DFT results

formula & symmetry & case & functional & remark & result & lab value \\
\hline
TaFeAs & Pnma & - & DFT (LDA) & - & near-Fermi-level density of states (DOS, window half-width ≈ 0.4 eV) 0.566 states/eV per atom & - \\
CoCaS$_2$ & Pmmn, no. 59 & - & PET-OMat-S (machine-learned potential) & - & volume 18.2 A^3/atom & - \\
Cu$_3$Ca & R$\bar{3}$m, no. 166 & substitutional Hf on the Ca site (Hf$_{\mathrm{Ca}}$), substitution level 1/8 & DFT (r2SCAN) & - & substitutional energy 1.25 eV & - \\
Ti$_2$ScBa$_3$O$_9$ & P$\bar{3}$m1, no. 164 & neutral Sc on the Ti site (Sc$_{\mathrm{Ti}}$), cell size N$_{atoms}$ = 30 & DFT (PBEsol) & - & near-Fermi-level density of states (DOS, window half-width ≈ 0.4 eV) 0.633 states/eV per atom; highest spin magnetic moment among all atomic sites 0.219 μ_B & - \\
Rh$_2$La$_3$C$_2$N$_3$ & I4/mmm, no. 139 & neutral La vacancy defect (Vac$_{\mathrm{La}}$) (13-fold site), relative to the pure elements, supercell of 50 atoms & hybrid DFT (HSE06) & doubtful: it includes the strain energy of another functional's geometry & formation energy 3.62 eV & - \\
AgLuTe$_2$ & P$\bar{4}$2$_1$m, no. 113 & (100) surface plane, 13.7 Å thick layer & DFT (r2SCAN) & - & surface formation energy 0.45 J/m^2 & - \\
La$_2$O$_3$ & Pnma, no. 62 & - & DFT (r2SCAN) & - & volume 15.8 A^3/atom & La2O3 (Ia-3): volume 18.62 Å³/atom (diffraction) \\
CaMgIn & P4/nmm & (001) surface, 16.4 Å film & PET-OMAD-S (machine-learned potential) & - & surface formation energy 0.38 J/m^2 & - \\
Zn$_2$Hg$_2$S$_3$Se & Cm, no. 8 & neutral native S interstitial (S$_{\mathrm{i}}$), relative to the pure elements, supercell of 32 atoms & hybrid DFT (HSE06) & - & formation energy 1.78 eV & - \\
GaIn$_2$As$_2$Sb & P$\bar{3}$m1, no. 164 & - & DFT (r2SCAN) & - & near-Fermi-level density of states (DOS, window half-width ≈ 0.2 eV) 0.435 states/eV per atom; G$_{VRH}$ 28.19 GPa; polycrystalline Young's modulus (Hill) 74.07 GPa; C$_{11}$ 100.7 GPa; C$_{12}$ 49.95 GPa; C$_{13}$ 48.86 GPa & - \\
MgB7 & Imma & - & r²SCAN+D3(BJ)+SOC & - & ΔE$_f$ -0.17 eV atom⁻¹ & - \\
RbYTl2Cl6 & R3 & neutral Tl vacancy (site 2 of 2), 30-atom cell & DFT (r2SCAN) & - & highest spin magnetic moment among all atomic sites 0.171 μ_B & - \\
Cr$_3$Ta$_{13}$ & Amm2, no. 38 & neutral Ta vacancy defect (Vac$_{\mathrm{Ta}}$) (site 3 of 7), cell size N$_{atoms}$ = 32 & vdW-DF2 & - & near-Fermi-level density of states (DOS, window half-width ≈ 0.4 eV) 1.157 states/eV per atom & - \\
Pb$_3$CuHf$_5$ & P6$_3$/mcm, no. 193 & substitutional In on the Pb site (In$_{\mathrm{Pb}}$), substitution level 1/12 & DFT (r2SCAN) & - & near-Fermi-level density of states (DOS, window half-width ≈ 0.4 eV) 0.692 states/eV per atom & - \\
Ti$_2$ZrHf$_6$ & P6/mmm, no. 191 & (10$\bar{1}$0) surface plane, 12.6 Å thick layer & DFT (r2SCAN) & - & surface formation energy 2.20 J/m^2 & - \\
2H-MoSSe & - & sheet, 2-layer stack & r²SCAN+D3(BJ) & - & average nearest-neighbor distance ⟨d$_{NN}$⟩ 2.446 Å; geometric thickness (center to center of the outermost atoms) 9.573 Å; avg. interlayer spacing 6.359 Å & - \\
Al$_2$GaInO$_6$ & C2/c, no. 15 & (001) surface plane, 10.4 Å thick layer & DFT (r2SCAN) & - & computed smallest valence-to-conduction band gap at the same k-point 2.268 eV & - \\
Fe$_2$BaSe$_4$ & I4/m, no. 87 & - & DFT (LDA) & not the ground state; doubtful & near-Fermi-level density of states (DOS, window half-width ≈ 0.2 eV) 0.832 states/eV per atom & - \\
Cu$_4$Sr$_2$AsSb$_3$ & P$\bar{4}$m2, no. 115 & neutral Cu vacancy defect (Vac$_{\mathrm{Cu}}$) (site 2 of 3), relative to the pure elements, supercell of 30 atoms & DFT (PBEsol) & - & formation energy 0.30 eV & - \\
FeIrGa & P-62m & neutral Ir-on-Ga antisite, 27-atom cell & hybrid DFT (HSE06) & - & near-Fermi-level density of states (DOS, window half-width ≈ 0.4 eV) 0.255 states/eV per atom; spin polarisation near the Fermi level 8.44 %; total spin magnetic moment of the cell 32.1 μ_B; highest spin magnetic moment among all atomic sites 3.547 μ_B & - \\
Al$_2$Fe$_3$B$_2$ & Cmmm, no. 65 & - & SevenNet-0 (machine-learned potential) & - & volume 9.8 A^3/atom & - \\
HfTi5N4 & P-1 & - & hybrid DFT (HSE06) & - & near-Fermi-level density of states (DOS, window half-width ≈ 0.4 eV) 0.370 states/eV per atom & - \\
Ru$_{12}$W & Im$\bar{3}$, no. 204 & (001) surface plane, 7.1 Å thick layer & HISS & - & near-Fermi-level density of states (DOS, window half-width ≈ 0.2 eV) 0.798 states/eV per atom & - \\
Y3Sn7 & Cmmm & (100) surface, 8.7 Å film & MVS & - & vacuum work function 4.01 eV & - \\